Compound  Symmetry  Functional  Independent-particle birefringence Δn in the long-wavelength limit  Zero-frequency IPA refractive index n(0)  lab value
YSiBr5  #11  r2SCAN with independent particles and HSE06's gap, at long wavelengths  0.110  1.84  -
CaHg(O2)2  #14  r2SCAN with independent particles and G0W0's gap, at long wavelengths  0.034  2.00  -
Nb2V4O9  #60  r2SCAN+U with independent particles and r2SCAN+U's gap, at long wavelengths  0.195  2.87  -
LaTcO5  #129  r2SCAN with independent particles and HSE06's gap, at long wavelengths  0.104  2.08  -
MnFe2TiO6  Pna21  r2SCAN+U with independent particles and r2SCAN+U's gap, at long wavelengths  0.189  2.38  -
gallium monoselenide (GaSe)  #187  r2SCAN with independent particles and HSE06's gap, at long wavelengths  0.015  2.72  size of the birefringence 0.34 (hexagonal, P-6m2, approximate), refractive index 2.993 (at 630 nm, in the basal plane, quoted from Abdullaev 1975)
GaPHI  #156  r2SCAN+rVV10 with independent particles and HSE06's gap, at long wavelengths  0.029  2.41  -
Pb2HfTiO6  #146  r2SCAN with independent particles and HSE06's gap, at long wavelengths  0.075  1.99  -
Rb2CuZnSiAs3  #6  r2SCAN with independent particles and HSE06's gap, at long wavelengths  1.142  2.81  -
Ga2Ti6O13  C2/m  r2SCAN with independent particles and HSE06's gap, at long wavelengths  0.058  2.32  -
TlLuO2  R-3m  r2SCAN with independent particles and HSE06's gap, at long wavelengths  0.187  2.51  -
barium cuprate (BaCuO2)  #63  r2SCAN+U with independent particles and r2SCAN+U's gap, at long wavelengths  0.814  2.36  -